Q: What does DFT (r2SCAN) give for Ca2Rh3Si5 (Ibam)?
A: The volume is 16 Å³ per atom.

Q: What does DFT (r2SCAN) give for orthorhombic Ca3Ru2Ga2Si4 (calcium ruthenium gallium silicide) (Immm)?
A: The volume is 19 Å³ per atom.

Q: What does DFT (PBEsol) give for cubic Pa-Sn compound Pa3Sn4 (I-43d)?
A: The volume is 26 Å³ per atom.

Q: What does r2SCAN+U give for tetragonal ZnV2O4 (zinc vanadium oxide) (I41/a)?
A: The volume is 11 Å³ per atom.
Experiment gives ZnV2O4 (Fd-3m) a volume of 10.62 Å³/atom (diffraction).

Q: What does DFT (r2SCAN) give for NbVO4 (Cmmm)?
A: The volume is 11 Å³ per atom.

Task: estimate the r2SCAN+rVV10 result for tetragonal Cs2AgF6 (cesium silver fluoride) (I4/mmm) (treated as non-magnetic).
Answer: volume 20 Å³ per atom

Task: estimate the DFT (PBE) result for monoclinic Zn2BeO3 (zinc beryllium oxide) (Cc).
Answer: volume 10 Å³ per atom

Task: estimate the r2SCAN+U result for rhombohedral MnBO3 (R-3).
Answer: volume 9 Å³ per atom

Q: What does r2SCAN+rVV10 give for monoclinic CsInBiSb (cesium indium bismuth antimonide) (C2/m)?
A: The volume is 39 Å³ per atom.

Task: estimate the hybrid DFT (HSE06) result for monoclinic Na2CdO2 (sodium cadmium oxide) (P21/c).
Answer: volume 14 Å³ per atom

Task: estimate the r2SCAN+rVV10 result for BaNiSi2O6 (I4/mmm).
Answer: volume 13 Å³ per atom

Q: What does r2SCAN+rVV10 give for hexagonal NaCuMn2O6 (sodium copper manganese oxide) (P63/mcm)?
A: The volume is 12 Å³ per atom.